Simulation summary

## ordered GaSe<sub>0.5</sub>S<sub>0.5</sub> [#8]
PBE+D3(BJ) results
volume: 23 Å³ per atom

## BiCuSeO [#129], (100) surface plane, 5.8 Å film
HSE06 hybrid DFT results
remark: doubtful: the step to a band edge, which was taken from another method's bands, may not hold here
calculated band gap: 0.0 eV
measured: bulk BiCuSeO (tetragonal ZrCuSiAs type, P4/nmm): band gap = 0.8 eV (powder, 300 K, UV-Vis diffuse reflectance)

## fluorite-type ScH<sub>2</sub> [#225], oxygen replacing hydrogen, 12.5% O
DFT (PBE) results
density of states within about 0.4 eV of the Fermi level: 0.327 states/eV per atom

## NaInF<sub>4</sub> [#166]
HSE06@PBE results
calculated band gap: 6.0 eV

## ordered Hg<sub>0.5</sub>Zn<sub>0.5</sub>S [#160], neutral sulfur vacancy (next to 4 Zn), 32-atom cell, from the pure elements
optB88-vdW results
remark: doubtful: it includes the strain energy of another functional's geometry
formation energy: 3.8 eV

## NbNiAl<sub>2</sub> [#119]
MACE-MPA-0 (machine-learned potential) results
formation energy: -0.3 eV per atom

## TiO2 [P6222], (10-11) surface, 7.8 Å film
DFT (PBE) results
remark: doubtful: it includes the strain energy of another functional's geometry
surface energy: 0.3 J/m²
measured: TiO2 (rutile, P42/mnm): mean surface energy = 2.2 J/m² (anhydrous surface)

## Zn6S5Se [P3m1], As substituting for S (site 5 of 5), 1 in 20
r2SCAN meta-GGA results
substitution energy: 2.6 eV

## Bi<sub>2</sub>Sb<sub>2</sub>S<sub>3</sub>Se<sub>3</sub> [#8], neutral selenium on the bismuth site (next to 3 S and 3 Se), 30-atom cell
PBE+D3(BJ) results
mean outward shift of the defect site's first shell of neighbours: -0.089 Å
largest shift of a host atom: 0.307 Å

## In<sub>3</sub>GaAl<sub>2</sub>As<sub>2</sub>Sb<sub>4</sub> [#8]
DFT (PBE) results
formation energy: -0.2 eV per atom

## Bi<sub>2</sub>V<sub>2</sub>O<sub>7</sub>Cl [#1], close pair
DFT (PBEsol) results
net spin moment of the cell: 2 μB
largest spin moment on one atom: 1.023 μB
interaction energy of the pair (negative for attraction): -0.276 eV

## hawleyite (CdS), (110) surface plane, 12.6 Å film
HSE06@PBE results
electron affinity: 4.4 eV
measured: CdS (P63mc): electron affinity = 4.8 eV (single crystal, photoemission)

## rock-salt CaTe [Fm-3m], neutral F interstitial, 32-atom cell
DFT (PBEsol) results
largest shift of a host atom: 0.333 Å

## Y<sub>2</sub>BNBr<sub>2</sub>, phosphorus replacing nitrogen in a sheet, 1 in 4
vdW-DF-cx results
density of states within about 0.4 eV of the Fermi level: 0.216 states/eV per atom

## NiClBr [#160]
PBE+D3(BJ) results
formation energy: -0.7 eV per atom

## Cd2ZnS3 [I-4m2]
Stillinger-Weber (force field) results
volume: 23 Å³ per atom

## PbBiSbO<sub>3</sub>S<sub>3</sub> [#1]
r2SCAN meta-GGA results
calculated band gap: 0.8 eV

## ZrOs2 [P63/mmc]
PET-OMat-S (machine-learned potential) results
volume: 17 Å³ per atom
measured: volume = 16.57 Å³/atom (diffraction)

## AlNbTe<sub>4</sub>, isolated sheet
DFT-LDA results
density of states within about 0.4 eV of the Fermi level: 0.429 states/eV per atom

## NaH [Fm-3m], (001) surface, 12.0 Å film
DFT (PBEsol) results
surface energy: 0.2 J/m²

## WSSe [#160], isolated sheet, 2 layers
PBE+D3(BJ) results
cleavage energy: 0.6 J/m²

## PtNiGe<sub>2</sub> [#31], (010) surface plane, 16.7 Å film
PW91 results
density of states within about 0.2 eV of the Fermi level: 0.422 states/eV per atom

## ErYFe<sub>4</sub> [#216]
DFT (PBE) results
density of states within about 0.4 eV of the Fermi level: 1.637 states/eV per atom
spin polarisation near the Fermi level: -50.10 %
largest spin moment on one atom: 2.451 μB

## LiAg [#141], (001) surface plane, 4.5 Å film
PBEsol+D3 results
remark: doubtful: it includes the strain energy of another functional's geometry
surface energy: 1.1 J/m²